First-principles data

ordered MgS0.2Se0.8 (I4/mmm, tetragonal) by BEEF-vdW => theoretical band gap 2.1 eV
Au2TiF6 (P-31m, trigonal) by HSE06 (remark: doubtful: it relaxed to a cell whose proportions differ from the given one's by over 8%) => theoretical band gap 2.3 eV
HfAuAg (I4mm, tetragonal) by HSE12s => theoretical band gap 0.0 eV
TiO2(B) (C2/m, monoclinic) by LDA => theoretical band gap 2.8 eV [observed: band gap 3.0 eV (TiO2 (B), n-type)]
GaAlAsBi (Pmc2_1, orthorhombic) by r2SCAN => theoretical band gap 0.0 eV
MgTe (F-43m, cubic) by HSE06 => theoretical band gap 3.2 eV [observed: band gap 3.4 eV (zincblende, direct, low temperature)]
ZrFeRhGa (F-43m, cubic), P = 6 GPa by HSE06 => theoretical band gap 0.9 eV
CdHg5Te6 (P3m1, trigonal), [0001] axis strained uniaxially by +1.6% by r2SCAN => theoretical band gap 0.0 eV
B2NP (Pmn2_1, orthorhombic) by B1WC => theoretical band gap 1.2 eV
Ba2NiAgN (P4/mmm, tetragonal) by r2SCAN => theoretical band gap 0.0 eV
wurtzite-derived BeSiN2, +1.6% isotropic strain within the (001) plane by evGW0@r2SCAN => theoretical band gap 7.1 eV
Ni2SiO4 (Fd-3m, cubic), -1.5% isotropic strain within the (111) plane by r2SCAN0 (remark: doubtful) => theoretical band gap 6.4 eV
La2ZnPdO6 (R-3, rhombohedral) by HSE06 => theoretical band gap 3.2 eV
ordered In1.5Al0.5S3 (Cm, monoclinic), applied [100]–[010] shear of +3.6% by DD-r2SCANH (remark: doubtful: the cells may differ in a second way, such as a distortion that only some of them made, so their differences needn't come from the stated change) => theoretical band gap 2.0 eV
Na2PdC2 (P-3m1, trigonal) by GLLB-SC => theoretical band gap 2.5 eV [observed: smallest direct gap 2.09 eV (powder, diffuse reflectance)]
VGa (Cmcm, orthorhombic), using the TaGa cell parameters by HSE06 => theoretical band gap 0.0 eV [observed: unstrained VGa (phase not stated): band gap 0 eV (a metal, no gap)]